Task: estimate the PW91 result for Rh2P [Fm-3m, no. 225].
Answer: density of states within about 0.2 eV of the Fermi level 0.310 states/eV per atom and mean Fermi velocity 8.749 10⁵ m/s

Q: What does LDA give for PdNiGe2 [Pmn21, no. 31]?
A: The density of states within about 0.2 eV of the Fermi level is 0.271 states/eV per atom.

Task: estimate the PBE+D3(BJ) result for PbOS [P4/nmm, no. 129].
Answer: density of states within about 0.2 eV of the Fermi level 0.722 states/eV per atom

Q: What does LDA give for a sheet of MoReSe3S (+2.4% uniaxial strain along a shortest lattice vector, other dimensions held)?
A: The density of states within about 0.2 eV of the Fermi level is 0.561 states/eV per atom.

Q: What does MS2 give for SrHg2SnO5 [P3m1] (remark: doubtful)?
A: The density of states within about 0.2 eV of the Fermi level is 0.071 states/eV per atom.

Q: What does PBEsol give for Ni2AgCuAl2 [Amm2, no. 38] (+3.6% isotropic strain within the (001) plane)?
A: The density of states within about 0.2 eV of the Fermi level is 0.410 states/eV per atom, the energy relative to the unstrained cell is 30.48 meV/atom and the mean in-plane stress, positive in tension is 8.392 GPa.

Task: estimate the RPBE result for Ti2Ag [I4/mmm, no. 139] (at p = 1.5 GPa).
Answer: density of states within about 0.2 eV of the Fermi level 0.722 states/eV per atom and mean Fermi velocity 3.196 10⁵ m/s

Task: estimate the PBE result for Sr2RuZrO6 [P4/mmm] (remark: doubtful).
Answer: density of states within about 0.2 eV of the Fermi level 0.269 states/eV per atom, spin polarisation near the Fermi level -59.11 % and largest spin moment on one atom 1.437 μB

Task: estimate the PBE result for a 2D slab of VTe2 (remark: doubtful).
Answer: density of states within about 0.2 eV of the Fermi level 0.608 states/eV per atom and spin polarisation near the Fermi level 9.13 %

Q: What does r2SCAN give for Ti2CdSi [Pmmm, no. 47] (+5.4% shear deformation between [010] and [100])?
A: The density of states within about 0.2 eV of the Fermi level is 0.794 states/eV per atom, the mean Fermi velocity is 2.538 10⁵ m/s, the energy relative to the unstrained cell is 12.73 meV/atom and the shear stress is 4.665 GPa.

Task: estimate the PBEsol result for NbRh [P4/mmm].
Answer: density of states within about 0.2 eV of the Fermi level 0.808 states/eV per atom, mean Fermi velocity 6.171 10⁵ m/s, shear modulus (Hill average) 88.69 GPa, Young's modulus (Hill average) 237.5 GPa, elastic constant C11 402.1 GPa and elastic constant C12 134.3 GPa

Q: What does PBE give for β-WB [Cmcm, no. 63] (at p = 10 GPa)?
A: The density of states within about 0.2 eV of the Fermi level is 0.387 states/eV per atom and the mean Fermi velocity is 6.876 10⁵ m/s.

Task: estimate the PBE+D3(BJ) result for PdTeSe [P3m1, no. 156] (+1.5% isotropic strain within the (0001) plane).
Answer: density of states within about 0.2 eV of the Fermi level 0.457 states/eV per atom, energy relative to the unstrained cell 3.512 meV/atom and mean in-plane stress, positive in tension 1.768 GPa

Q: What does PBEsol give for SnSi2 [Fm-3m, no. 225]?
A: The density of states within about 0.2 eV of the Fermi level is 0.606 states/eV per atom and the mean Fermi velocity is 10.36 10⁵ m/s.

Task: estimate the LDA result for Ta2Si [Fm-3m, no. 225].
Answer: density of states within about 0.2 eV of the Fermi level 0.659 states/eV per atom and mean Fermi velocity 5.608 10⁵ m/s

Q: What does r²SCAN+rVV10 give for HfZr4C2N3 [R-3m, no. 166] (+3.6% axial strain along [0001] at fixed cross-section)?
A: The density of states within about 0.2 eV of the Fermi level is 0.254 states/eV per atom.

Task: estimate the PBE result for Ta2Si3C5 [I-4m2].
Answer: density of states within about 0.2 eV of the Fermi level 0.424 states/eV per atom

Task: estimate the RPBE+SOC result for a sheet of SnTiSe4.
Answer: density of states within about 0.2 eV of the Fermi level 0.201 states/eV per atom

Q: What does LDA give for Fe3RhN [Pm-3m, no. 221]?
A: The density of states within about 0.2 eV of the Fermi level is 1.258 states/eV per atom, the spin polarisation near the Fermi level is -6.75 % and the largest spin moment on one atom is 1.837 μB.

Task: estimate the r2SCAN result for ordered EuS0.5Te0.5 [P4/mmm, no. 123] (remark: doubtful).
Answer: density of states within about 0.2 eV of the Fermi level 0.462 states/eV per atom and spin polarisation near the Fermi level 89.37 %

Task: estimate the PBE result for PdAu2CdZn4 [R-3m, no. 166].
Answer: density of states within about 0.2 eV of the Fermi level 0.262 states/eV per atom

Q: What does AM05 give for Ta3Ti2C5 [C2/m, no. 12] (+1.5% axial strain along [010] at fixed cross-section)?
A: The density of states within about 0.2 eV of the Fermi level is 0.308 states/eV per atom.

In experiments on Fe2AlB2 (Cmmm), the ordered moment is 1.3 μB (for Fe, 8 K, neutron powder diffraction).
Q: What does PBE give for Fe2AlB2 [Cmmm]?
A: The density of states within about 0.2 eV of the Fermi level is 0.365 states/eV per atom, the spin polarisation near the Fermi level is -2.33 % and the largest spin moment on one atom is 1.376 μB.

Task: estimate the PBE+D3(BJ) result for VReS2Te2 [P-6m2] (on the lattice of MoReS2Te2).
Answer: density of states within about 0.2 eV of the Fermi level 0.692 states/eV per atom

When Ni (Fm-3m) is measured, the shear modulus is 80 GPa, the Young's modulus is 210 GPa (fcc) and the C11 is 250 GPa (rounded values).
Task: estimate the LDA result for Ni [Fm-3m, no. 225].
Answer: density of states within about 0.2 eV of the Fermi level 1.626 states/eV per atom, mean Fermi velocity 2.910 10⁵ m/s, spin polarisation near the Fermi level -77.99 %, shear modulus (Hill average) 112.3 GPa, Young's modulus (Hill average) 294.1 GPa and elastic constant C11 345.7 GPa

Task: estimate the PW91+SOC result for MgCu2-type SrAl2 [Fd-3m].
Answer: density of states within about 0.2 eV of the Fermi level 0.510 states/eV per atom

Task: estimate the LAK result for Hg2AsF [P-6m2] (-1.5% biaxial strain in the (0001) plane).
Answer: density of states within about 0.2 eV of the Fermi level 0.243 states/eV per atom and mean Fermi velocity 6.579 10⁵ m/s

Task: estimate the LDA result for InLiO [P4/mmm, no. 123].
Answer: density of states within about 0.2 eV of the Fermi level 0.149 states/eV per atom

Task: estimate the LDA result for VN [Fm-3m, no. 225] (fixed NbN cell).
Answer: density of states within about 0.2 eV of the Fermi level 1.227 states/eV per atom, mean Fermi velocity 3.123 10⁵ m/s, spin polarisation near the Fermi level 31.13 % and largest spin moment on one atom 0.529 μB

Q: What does r2SCAN give for NiSi2 [I4/mmm, no. 139]?
A: The density of states within about 0.2 eV of the Fermi level is 0.468 states/eV per atom, the mean Fermi velocity is 6.807 10⁵ m/s and the energy relative to the fluorite structure is 457.0 meV/atom.

Q: What does PBE give for RuNbN2 [P4/mmm, no. 123] (at p = 6 GPa)?
A: The density of states within about 0.2 eV of the Fermi level is 0.514 states/eV per atom and the mean Fermi velocity is 4.094 10⁵ m/s.

Task: estimate the r2SCAN result for SrGaAl2Si [P-3m1, no. 164] (+1% strain applied along the [1-100] axis).
Answer: density of states within about 0.2 eV of the Fermi level 0.300 states/eV per atom, energy relative to the unstrained cell 0.450 meV/atom and uniaxial stress, positive in tension 0.643 GPa